Calculated properties

We ran r2SCAN meta-GGA on IrKTe$_{2}$ (P$\bar{3}$m1, trigonal) and found that its conduction-band effective mass is 0.30 m_0.
When Pt$_{2}$NaKRb$_{2}$C$_{4}$ (Cm, monoclinic) is calculated with PET-OMAD-S (machine-learned potential), the G$_{Hill}$ is 17.60 GPa, the E$_{Hill}$ is 46.36 GPa, the maximum zone-centre phonon frequency ω$_{max}$ of the modelled cell is 1791 cm⁻¹, the Voigt-Reuss-Hill Poisson ratio ν$_{VRH}$ is 0.317, the polycrystalline longitudinal elastic wave velocity v$_{l}$ is 3.728 km/s and the polycrystalline shear wave velocity is 1.930 km/s.
We ran DFT-LDA on AlCuNiPd (I$\bar{4}$m2, tetragonal) and found that its density of states N(E) averaged over approximately E$_{F}$ ± 0.2 eV is 0.270 states/eV per atom and its average Fermi velocity is 8.404 10⁵ m/s.
We ran HSE06 hybrid DFT on Ga$_{3}$InP$_{2}$Sb$_{2}$ (Pm, monoclinic) and found that its ΔE$_{f}$ is -0.2 eV per atom.
We ran DFT-LDA on CuNiRhHf (Pmmm, orthorhombic) ((001) biaxial strain, ε = +1.6%) and found that its density of states N(E) averaged over approximately E$_{F}$ ± 0.2 eV is 0.273 states/eV per atom, its average Fermi velocity is 3.077 10⁵ m/s and its average in-plane normal stress (+ tensile, − compressive) is 4.618 GPa.
We ran DFT (PBEsol) on SrBiBS4 (C2/m) (+2.4% biaxial strain in the (100) plane, other dimensions held) and found that its energy relative to the unstrained structure is 6.925 meV per atom and its average in-plane normal stress (+ tensile, − compressive) is 1.890 GPa.
When ZnZr$_{5}$ (P4/mmm, tetragonal) is calculated with r2SCAN meta-GGA, the 300 K lattice-scattering resistivity in the basal plane is 63.27 uOhm cm, the c-axis electron-phonon resistivity at 300 K is 156.6 uOhm cm, the electron-phonon coupling strength λ is 1.320 and the electron mean free path at 300 K is 1.525 nm.
When 2H-WSe$_{2}$ (under uniaxial strain of -0.5% in the [11$\bar{2}$0] direction) is calculated with MACE-MPA-0+D3(BJ) (machine-learned potential), the volume is 21 Å3/atom. Experiment gives unstrained WSe2 (P63/mmc) a volume of 20.15 Å³/atom (diffraction).
We ran DFT (PBEsol) on BiLi$_{2}$SbO$_{4}$ (P2/m, monoclinic) and found that its conduction-band effective mass is 0.38 m_0.
When Rb4Li4Te3Se (I4mm) is calculated with DFT (PBEsol), the ΔE$_{f}$ is -1.1 eV per atom.
We ran PET-OMat-S (machine-learned potential) on GaIr$_{2}$Ti (Fm$\bar{3}$m, cubic) (remark: without LO-TO splitting) and found that its highest phonon wavenumber at q = 0 (without LO–TO splitting) is 215 cm⁻¹.
We ran PET-OMat-S (machine-learned potential) on Cd2HgSeTe2 (Cm) and found that its ΔE$_{f}$ is -0.4 eV per atom.